Zr5Pb3 (P63/mcm) by r2SCANh → lattice parameter a 8.607 Å, unit cell dimension c 5.852 Å; vs measured: a = 8.529, c = 5.852 Å (diffraction)
α-GeS by r2SCAN+D3 (remark: D3 may have made this false) → lattice parameter a 10.697 Å, b lattice parameter 3.598 Å, unit cell dimension c 4.487 Å; vs measured: a = 10.47, b = 3.641, c = 4.297 Å (diffraction, on the paper's own axes)
LaNi (Cmcm) by revPBE+D3 → lattice parameter a 3.765 Å, b lattice parameter 10.547 Å, unit cell dimension c 4.335 Å; vs measured: a = 3.907, b = 10.81, c = 4.396 Å (on the paper's own axes)
bcc Fe (Im-3m) by RPBE → lattice parameter a 2.861 Å; vs measured: a = 2.94 Å (δ, bcc, phase stable above 1400 C)